First-principles data

In$_2$SiGeO$_7$ (space group Cm, #8); PBEsol; volume: 12 Å³ per atom
NaBiO$_2$ (space group P6$_3$/mmc, #194), constrained to the InBiO$_2$ lattice; r2SCAN; calculated smallest direct gap: 1.927 eV
Li$_4$VH$_4$ (space group I4/m, #87); PET-OMat-S (machine-learned potential) (remark: not the ground state; doubtful: it relaxed to a cell whose proportions differ from the given one's by over 8%); elastic constant C44: 43.29 GPa; Poisson's ratio (Hill average): 0.316; longitudinal speed of sound in a polycrystal: 6.046 km/s; transverse speed of sound in a polycrystal: 3.134 km/s; elastic Debye temperature: 492.8 K
WMoS$_2$Se$_2$, free-standing 2D crystal, -0.8% equibiaxial in-plane strain; PBEsol; calculated smallest direct gap: 1.792 eV
inverse perovskite Lu$_3$InN; PBE (remark: without LO-TO splitting); highest zone-center phonon: 420 cm⁻¹
alpha-tungsten diphosphide, +4.5% [010]/[001] shear strain; PET-OMat-S (machine-learned potential); energy relative to the unstrained cell: 7.441 meV/atom; shear stress: 3.601 GPa
TaNbVN$_3$ (space group P$\bar{6}$, #174), (0001) plane strained biaxially by -1.5%; revTPSS (remark: doubtful: the k-mesh, or the interpolation on it, may be too coarse); density of states within about 0.2 eV of the Fermi level: 0.207 states/eV per atom
Mg$_2$GaVP$_4$ (space group I$\bar{4}$, #82), (100) plane strained biaxially by -1%; r2SCAN; lattice constant c: 10.63 Å; density: 2.783 g/cm³; mean distance to the nearest neighbour: 2.343 Å; shortest distance from Mg to its first shell of neighbours: 2.551 Å; longest distance from Mg to its first shell of neighbours: 2.560 Å; strain normal to the (100) plane: 1.242 %
Bi$_3$Ta$_3$Te$_4$Se$_2$ (space group P3m1, #156); PBE; calculated band gap: 0.0 eV
TaNbN2 (space group Imm2), +1.6% biaxial strain in the (001) plane; PBE; volume: 11 Å³ per atom
Ta$_2$O$_5$ (ditantalum pentoxide) (space group Cmmm, #65), (001) plane strained biaxially by +1.5%; PET-MAD-S 1.6 (machine-learned potential); energy relative to the unstrained cell: 10.01 meV/atom; mean in-plane stress, positive in tension: 7.553 GPa
Tl2O, sheet, -3% biaxial strain in its plane; HSE06@PBE; calculated band gap: 1.2 eV
LiCaP (space group P$\bar{6}$2m, #189), (0001) plane strained biaxially by +2%; PET-OMAD-S+D3(BJ) (machine-learned potential); energy relative to the unstrained cell: 4.577 meV/atom; mean in-plane stress, positive in tension: 2.025 GPa
MoS$_2$ (moly disulfide), free-standing 2D crystal; HSE06; electron affinity: 4.2 eV
YSc$_3$B$_4$O$_{12}$ (space group R32, #155); LDA (remark: doubtful: it includes the strain energy of another functional's geometry); formation energy: -3.4 eV per atom
MnO$_2$ (manganese(IV) oxide) (space group P4$_2$nm, #102), +1% [110] uniaxial strain; mBJ; largest spin moment on one atom: 2.519 μB; vs lab value: unstrained MnO2 (P42/mnm): ordered moment = 2.34 μB (for Mn)